[DFT-PBEsol] hexagonal ordered Mo0.5W0.5N [P-6m2, No. 187], biaxially strained by +1% in the (0001) plane: a-axis length = 2.877 Å, cell length c = 11.34 Å, calculated density = 12.57 g cm⁻³, average nearest-neighbour interatomic distance = 2.162 Å, minimum distance from W to its nearest neighbors = 2.149 Å, longest W–neighbour distance in the first coordination sphere = 2.191 Å
[DFT-PBE] Li9Ge4 [P63/mmc]: a-axis length = 4.472 Å, cell length c = 23.81 Å, calculated density = 2.843 g cm⁻³, average nearest-neighbour interatomic distance = 2.606 Å, minimum distance from Ge to its nearest neighbors = 2.417 Å, longest Ge–neighbour distance in the first coordination sphere = 3.174 Å; vs experiment: Li9Ge4 (Cmcm): density 2.71 g/cm³ (single crystal, X-ray density, X-ray diffraction)
[rev-vdW-DF2] monoclinic MgGeO2 [C2/m, No. 12], at a pressure of 3 GPa: a-axis length = 4.287 Å, unit-cell parameter b = 4.204 Å, cell length c = 10.36 Å, calculated density = 4.589 g cm⁻³, average nearest-neighbour interatomic distance = 2.034 Å, average distance from the Mg site to its 5 nearest neighbors = 2.117 Å
[DFT-PBE] tetragonal Tl2CdGeTe4 [I-42m, No. 121]: a-axis length = 8.630 Å, cell length c = 7.195 Å, calculated density = 6.844 g cm⁻³, average nearest-neighbour interatomic distance = 2.912 Å; vs experiment: a = 8.383 Å
[DFT (LDA)] Bi2AsSb3Se4Te5, two-dimensional (2D) nanosheet, uniaxial strain of +2.4% parallel to the shortest primitive vector: a-axis length = 4.188 Å, unit-cell parameter b = 21.20 Å, average nearest-neighbour interatomic distance = 2.873 Å, thickness d from the bottommost to the topmost atom = 7.022 Å, minimum distance from Se to its nearest neighbors = 2.751 Å, longest Se–neighbour distance in the first coordination sphere = 3.058 Å
[DFT (LDA)] rhombohedral Ti5RuAlC3 [R3m, No. 160], ε_[0001] = +1%, uniaxial: a-axis length = 2.989 Å, cell length c = 47.16 Å, calculated density = 5.508 g cm⁻³, average nearest-neighbour interatomic distance = 2.210 Å, minimum distance from Al to its nearest neighbors = 2.856 Å, longest Al–neighbour distance in the first coordination sphere = 2.989 Å
[PBE+D3(BJ)] FeOCl-type ZrNI: a-axis length = 3.734 Å, unit-cell parameter b = 4.101 Å, cell length c = 9.367 Å, calculated density = 5.375 g cm⁻³, average nearest-neighbour interatomic distance = 2.414 Å; vs experiment: a = 4.114, b = 3.724, c = 9.431 Å (on the paper's own axes), density 5.31 g/cm³ (FeOCl type, X-ray density, X-ray powder diffraction)
[DFT-PBE] monoclinic Ca2WMoO8 [C2, No. 5], biaxially strained by +0.5% in the (010) plane: a-axis length = 11.50 Å, unit-cell parameter b = 6.513 Å, cell length c = 4.996 Å, calculated density = 4.721 g cm⁻³, average nearest-neighbour interatomic distance = 1.913 Å, minimum distance from O to its nearest neighbors = 1.760 Å
[DFT-PBEsol] Li2AgSn [Fm-3m]: a-axis length = 6.429 Å, calculated density = 6.011 g cm⁻³, average nearest-neighbour interatomic distance = 2.784 Å; vs experiment: a = 6.565 Å (diffraction)
[DFT-PBE] tetragonal Zn3P2: a-axis length = 8.126 Å, cell length c = 11.44 Å, calculated density = 4.538 g cm⁻³, average nearest-neighbour interatomic distance = 2.368 Å, minimum distance from Zn to its nearest neighbors = 2.339 Å, longest Zn–neighbour distance in the first coordination sphere = 2.625 Å; vs experiment: a = 8.09, c = 11.45 Å (tetragonal), density 4.55 g/cm³ (tetragonal, 286 K)
[DFT (r2SCAN)] Cs3ZnBr5 [I4/mcm], -3% biaxial strain in the (001) plane: a-axis length = 9.382 Å, cell length c = 15.70 Å, calculated density = 4.152 g cm⁻³, average nearest-neighbour interatomic distance = 2.948 Å, minimum distance from Br to its nearest neighbors = 2.410 Å, longest Br–neighbour distance in the first coordination sphere = 3.924 Å; vs experiment: unstrained Cs3ZnBr5 (I4/mcm): a = 9.633, c = 15.141 Å (X-ray diffraction)
[PBE+D3(BJ)] monoclinic Hf3Ta2S2Se8 [Cm, No. 8], biaxially strained by +2% in the (010) plane: a-axis length = 22.49 Å, unit-cell parameter b = 3.551 Å, cell length c = 8.893 Å, calculated density = 7.633 g cm⁻³, average nearest-neighbour interatomic distance = 2.586 Å, minimum distance from Hf to its nearest neighbors = 2.516 Å
[DFT-PBEsol] Ge4As2BrI [Cm]: a-axis length = 13.44 Å, unit-cell parameter b = 3.981 Å, cell length c = 7.278 Å, calculated density = 5.654 g cm⁻³, average nearest-neighbour interatomic distance = 2.734 Å, conventional unit cell angle β = 102.6 degrees
[DFT-PBEsol] cristobalite-type BAsO4 [I-4], +1% biaxial strain in the (110) plane: a-axis length = 4.531 Å, cell length c = 6.877 Å, calculated density = 3.522 g cm⁻³, average nearest-neighbour interatomic distance = 1.514 Å, minimum distance from B to its nearest neighbors = 1.475 Å, longest B–neighbour distance in the first coordination sphere = 1.475 Å; vs experiment: unstrained BAsO4 (tetragonal, I-4): a = 4.467, c = 6.79 Å, density 3.642 g/cm³ (calculated from X-ray cell)
[DFT (r2SCAN)] orthorhombic Ti3V2N5 [Immm, No. 71]: a-axis length = 2.958 Å, unit-cell parameter b = 4.188 Å, cell length c = 14.82 Å, calculated density = 5.708 g cm⁻³, average nearest-neighbour interatomic distance = 2.083 Å
[DFT-PBE] tetragonal Cs2PbHgBr6 [P4/mmm, No. 123]: a-axis length = 5.901 Å, cell length c = 11.51 Å, calculated density = 4.776 g cm⁻³, average nearest-neighbour interatomic distance = 3.090 Å, minimum distance from Pb to its nearest neighbors = 2.950 Å, longest Pb–neighbour distance in the first coordination sphere = 3.018 Å